Simulation summary

DFT-HSE06 run on Ir2SiS3 [P2_1, no. 4] finished: calculated band gap = 0.2 eV
DFT-HSE06 run on KAlH4 [C2/c] finished: calculated band gap = 5.6 eV
DFT-r2SCAN run on protactinium pentoxide (Pa2O5) [I4/m, no. 87] finished: calculated band gap = 3.0 eV
DFT-PBE run on MnPdGe [P-62m, no. 189] finished: calculated band gap = 0.0 eV
DFT-HSE06 run on CsInO2 [I-42d] finished: calculated band gap = 3.4 eV
DFT-r2SCAN run on Lu4RhCd [F-43m, no. 216] finished: calculated band gap = 0.0 eV
DFT-HSE06 run on caesium oxide (Cs2O) [Pnma, no. 62] finished: calculated band gap = 2.6 eV; vs observed: Cs2O (R-3m): band gap = 2.0 eV (n-type)
DFT-PBE run on manganese tetraboride (MnB4) [P2_1/c, no. 14] finished: calculated band gap = 0.0 eV
DFT-PBEsol run on Li2Fe3Ni9P7 [P-6, no. 174] finished: calculated band gap = 0.0 eV
DFT-r2SCAN run on CsAgO2 [Cmcm, no. 63] finished: calculated band gap = 1.5 eV
r2SCAN+U run on high-pressure lithium cobalt phosphate finished: calculated band gap = 3.5 eV; vs observed: LiCoPO4 (Pnma): optical gap = 4.6 eV (powder, main absorption edge in diffuse reflectance)
DFT-HSE06 run on Ca3Ir(CN)3 [P6_3/m, no. 176] finished: calculated band gap = 1.4 eV
DFT-HSE06 run on Ca2Pt3O8 [R-3m, no. 166] finished: calculated band gap = 2.9 eV
r2SCAN+U run on rutile MnF2 [P42/mnm] finished: calculated band gap = 3.6 eV; vs observed: band gap = 9.0 eV (rutile)
DFT-r2SCAN run on PdHg [P-43m, no. 215], non-spin-polarized finished: calculated band gap = 0.0 eV
DFT-HSE06 run on double perovskite Ba2AgIO6 finished: calculated band gap = 1.7 eV